At the PBEsol level, silver aluminate (AgAlO2) in P63/mmc, hexagonal (+3% (0001) biaxial strain) shows a unit cell dimension a of 2.969 Å, a unit cell dimension c of 12.07 Å, a D_calc of 6.015 g/cm3, an average nearest-neighbour interatomic distance of 1.985 Å, a minimum first-shell distance around Al of 1.952 Å and a first-shell Al bond distance (max.) of 1.952 Å. As measured, unstrained AgAlO2 (P63/mmc) has a = 2.896, c = 12.219 Å (diffraction).